Simulation summary

Crystal	Symmetry	Functional	Remark	Enthalpy of formation [eV atom⁻¹]	lab value
nickel monosilicide (NiSi)	Pmmn, No. 59	MS-B86bl	-	-0.44	NiSi (Pnma): formation enthalpy = -86.3 kJ/mol
Mn7Ru	I4/mmm, No. 139	SevenNet-0 (machine-learned potential)	-	-0.01	-
VW2	I4/mmm, No. 139	OFR2	-	-0.10	-
Zr2TaTe6	C2/m, No. 12	PET-OMat-S (machine-learned potential)	doubtful: it includes the strain energy of another functional's geometry	-0.70	-
Sn2HgSeTe2	I4/mmm, No. 139	DFT (r2SCAN)	-	-0.21	-
PbGe14Si	P3m1, No. 156	PET-OMat-S (machine-learned potential)	-	0.07	-
CaGe2Te3	Immm, No. 71	hybrid DFT (HSE06)	doubtful: it includes the strain energy of another functional's geometry	-0.58	-
IrSi	P63/mmc	DFT (r2SCAN)	-	-0.57	IrSi (Pnma): formation enthalpy = -134 kJ/mol (298 K)
Zr2WGe6	C222, No. 21	DFT (PBEsol)	-	-0.43	-
Sr4Sb2S	I4/mmm, No. 139	DFT (LDA)	-	-1.43	-
KCoC4O4	I-4, No. 82	DFT (r2SCAN)	-	-0.90	-
Co2Sn3	P6_3/mmc, No. 194	SCAN	doubtful: it includes the strain energy of another functional's geometry	0.06	-